Calculated properties

Calculations on Cs2RbK2LiBi2 (space group R3m) with r²SCAN yield a volume of 43 Å³ per atom. With r²SCAN, we obtain for Ni3Ag3Sn2 (space group R-3m) a volume of 16 Å³ per atom. Calculations on Al₃Ba₂H₃RaSi₃ (space group R3) with r²SCAN yield a volume of 22 Å³ per atom. In the lab, Ca2GeO4 (Pnma) shows a volume of 14.46 Å³/atom (295 K, diffraction). Calculations on K2NiF4-type Ca₂GeO₄ (space group I4/mmm) with HSE yield a volume of 12 Å³ per atom. Calculations on calcium antimonide (CaSb) (space group P6₃/mmc) with MACE-MPA-0 (machine-learned potential) yield a volume of 33 Å³ per atom. Calculations on titanium zinc silicide (Ti₂Zn₅Si) (space group Pbam) with MACE-MPA-0 (machine-learned potential) yield a volume of 15 Å³ per atom. Calculations on hafnium zirconium cobalt silicide (HfZr₂Co₄Si₄) (space group Imm2) with GGA-PBEsol yield a volume of 14 Å³ per atom. Calculations on Cd₄S₃Se (space group P-43m) with PET-OMat-S (machine-learned potential) yield a volume of 27 Å³ per atom. Measurements on SnO (P4/nmm) find a volume of 17.48 Å³/atom (diffraction). Calculations on SnO (space group Pca21) with vdW-DF yield a volume of 24 Å³ per atom. With r²SCAN, we obtain for the La-Ni-Cu-Al compound LaNiCuAl₂ (space group P4/nmm) a volume of 18 Å³ per atom. Calculations on tantalum cobalt boride (TaCo₂B₄) (space group Immm) with GGA-PBEsol yield a volume of 8 Å³ per atom. Calculations on KVN2 (space group I41/amd) with r²SCAN yield a volume of 17 Å³ per atom. Calculations on Pb₂SSe₂Sn (space group Cm) with SevenNet-l3i5 (machine-learned potential) yield a volume of 28 Å³ per atom. With SCAN, we obtain for BeMgP₄Si₂ (space group I-4) a volume of 19 Å³ per atom. With GGA-PBEsol, we obtain for Au₆Ge₇In₂SnSr₄ (space group I-42m) a volume of 22 Å³ per atom. With GGA-PBEsol, we obtain for hafnium zinc oxide (Hf₃ZnO) (space group Cmcm) a volume of 16 Å³ per atom. When PbTe (Fm-3m) is measured, the volume is 29.18 Å³/atom (diffraction). With SevenNet-l3i5 (machine-learned potential), we obtain for rock-salt PbTe (space group Fm-3m) a volume of 35 Å³ per atom. With SevenNet-l3i5+D3(BJ) (machine-learned potential), we obtain for K2Fe2AlGaH12 (space group C2) (remark: doubtful: it relaxed to a cell whose proportions differ from the given one's by over 8%) a volume of 10 Å³ per atom. With r2SCAN+SOC, we obtain for Pd2Au2AgCu2 (space group C2/m) a volume of 15 Å³ per atom. Calculations on hafnium niobium nitride (HfNbN₂) (space group Pbcm) with MACE-MPA-0 (machine-learned potential) yield a volume of 11 Å³ per atom. Calculations on Hg₂STe (space group P1) with GGA-PBEsol yield a volume of 27 Å³ per atom. Calculations on lanthanum platinum copper germanide (La₂PtCuGe₄) (space group Amm2) with PET-MAD-S 1.6 (machine-learned potential) yield a volume of 21 Å³ per atom. With r²SCAN, we obtain for palladium bismuth telluride (Pd₇BiTe₂) (space group I4/mmm) a volume of 19 Å³ per atom. With MACE-MPA-0 (machine-learned potential), we obtain for the Ta-Ir compound Ta₄Ir₅ (space group I4/mmm) a volume of 16 Å³ per atom. Calculations on copper vanadium selenide (Cu₂VSe₄) (space group P-42m) with rev-vdW-DF2 yield a volume of 23 Å³ per atom. Calculations on the Mn-Cr-Ru compound Mn₄Cr₃Ru (space group Pmmm) with SevenNet-l3i5 (machine-learned potential) yield a volume of 12 Å³ per atom. With r²SCAN, we obtain for Sr5PbTe6 (space group P-31m) a volume of 38 Å³ per atom. With GGA-PBEsol, we obtain for Al₃As₂Ga₂PSb₂ (space group C2) (remark: doubtful: it relaxed to a cell whose proportions differ from the given one's by over 8%) a volume of 25 Å³ per atom. With GGA-PBEsol, we obtain for the Y-Zn-Sn compound Y₂ZnSn (space group P2₁/m) a volume of 25 Å³ per atom. Calculations on In₂MgO₆Si (space group I4/m) with HSE yield a volume of 10 Å³ per atom. With HSE, we obtain for Pb2SnSTeSe (space group Cm) a volume of 30 Å³ per atom. With PET-OMAD-S (machine-learned potential), we obtain for the Hf-Cu-Zn compound Hf₄CuZn₃ (space group P4/mmm) a volume of 17 Å³ per atom.